Calculated properties

optB88-vdW gives GaGeSb2 [R-3m] (remark: without LO-TO splitting) a top optical phonon of 135 cm⁻¹.
r²SCAN gives PoO2 [Fm-3m] (+2% biaxial strain in the (001) plane) (remark: without LO-TO splitting) a top optical phonon of 469 cm⁻¹.
MACE-MPA-0+D3(BJ) (machine-learned potential) gives monoclinic LuScGe₂O₇ [C2] (remark: without LO-TO splitting) a top optical phonon of 884 cm⁻¹.
Experiment gives BaTiO3 (R3m) a highest zone-centre phonon of 522 cm⁻¹ (single crystal, Raman scattering). r²SCAN predicts that rhombohedral BaTiO3 [R3m] (remark: without LO-TO splitting) has a top optical phonon of 543 cm⁻¹.
r²SCAN predicts that triclinic Cu₂HgBrCl₂I [P1] ((001) plane strained biaxially by +1.6%) (remark: without LO-TO splitting) has a top optical phonon of 242 cm⁻¹.
r²SCAN predicts that monoclinic ScAlO₃ [P2₁/m] ((100) plane strained biaxially by +1.5%) (remark: without LO-TO splitting) has a top optical phonon of 801 cm⁻¹.
WC predicts that K2SiCl6 [Fm-3m] (remark: without LO-TO splitting) has a top optical phonon of 429 cm⁻¹.
GGA-PBEsol predicts that tetragonal Rh₃NiAl₄ [P4/mmm] (remark: without LO-TO splitting) has a top optical phonon of 416 cm⁻¹.
r²SCAN predicts that trigonal Mg₂HgZn₃Te₆ [P3m1] (with the lattice vectors of Cd₂HgZn₃Te₆) (remark: without LO-TO splitting) has a top optical phonon of 280 cm⁻¹.
PET-OMAD-S (machine-learned potential) gives tetragonal Cr₄Ru [I4/m] ((001) biaxial strain, ε∥ = +2%, ε⊥ = 0) (remark: without LO-TO splitting) a top optical phonon of 281 cm⁻¹.
GGA-PBEsol gives monoclinic AgTaO₃ [C2/m] ((010) plane strained biaxially by +0.8%) (remark: without LO-TO splitting) a top optical phonon of 907 cm⁻¹.
GGA-PBEsol predicts that IrSiSe [P21/c] (remark: without LO-TO splitting) has a top optical phonon of 507 cm⁻¹.
GGA-PBEsol gives rhombohedral MgTe [R3m] (under 1.5 GPa) (remark: without LO-TO splitting) a top optical phonon of 282 cm⁻¹.
GGA-PBEsol predicts that RbAsTe2 [R3m] (remark: without LO-TO splitting) has a top optical phonon of 182 cm⁻¹.
rVV10 gives orthorhombic HgSbS₃ [Cmc2₁] (remark: without LO-TO splitting) a top optical phonon of 292 cm⁻¹.
GGA-PBEsol gives orthorhombic SrPbO₂ [Pmmn] (remark: without LO-TO splitting) a top optical phonon of 602 cm⁻¹.